Simulation summary

- HfTi₄N₄ [I4/m], neutral Ti on the Hf site (Ti_Hf), 36-atom supercell: r2SCAN+SOC density of states within about 0.4 eV of the Fermi level 0.463 states/eV per atom
- AgZn₂GaO₄ [I-42m]: r2SCAN energy of formation -1.45 eV/atom
- HfZrAsP [P-3m1], neutral Hf vacancy, 32-atom cell: HSE06 density of states within about 0.4 eV of the Fermi level 0.301 states/eV per atom
- Y₂Sn₃Sb [I4₁/amd], In-on-Sn substitution (In_Sn) (12-fold site), substituted fraction x = 1/12: r2SCAN lattice constant a 4.361 Å, lattice constant c 33.65 Å, mean distance from the doped site to its 12 nearest neighbours 3.413 Å, change in volume per atom -0.128 %
- In4GaP4Sb [Imm2]: PBEsol lowest optical phonon at the zone centre (negative if imaginary) 33.90 cm⁻¹
- CoAgCu [C2/m], (100) surface, 11.9 Å slab: HSE06 (remark: doubtful: it includes the strain energy of another functional's geometry) surface energy 0.97 J/m2
- CdHgZnSe₃ [Cm], (010) surface, 10.5 Å slab: r2SCAN electron affinity 4.42 eV
- Rb₂Pt₃S₄ [Fmmm]: r2SCAN+rVV10 volume 24.4 Å³/atom; vs experiment: volume 25.59 Å³/atom (diffraction)
- MgAg2Zn [Fm-3m]: r2SCAN density of states within about 0.2 eV of the Fermi level 0.248 states/eV per atom, mean Fermi velocity 14.07 10⁵ m/s
- Hg5SeTe4 [I-4], (100) surface, 10.2 Å film: HSE06 electron affinity 3.85 eV
- Ta₄Pt₅Zn [P4/mmm], (101) surface, 8.3 Å slab: r2SCAN work function 4.51 eV
- VPtS₂Se₂ [C2/m]: HSE06+D3(BJ) theoretical band gap 0.00 eV
- Ti12AgZn3 [P4/mmm], Sn substituting for Zn (site 2 of 2), 1 in 6: PBEsol substitution energy -0.96 eV
- Mg2Hg4MnZnTe8 [I-42m]: HISS theoretical band gap 1.39 eV
- Fe₄Pd₄Ni₅, slab model of the (100) surface, thickness: approx. 9 Å, indexing: ordered cell: HISS largest spin moment on one atom 3.501 μB
- Hf₂CN₄ [P-3m1], (10-11) surface, 14.2 Å slab: HISS+SOC theoretical smallest direct gap 4.418 eV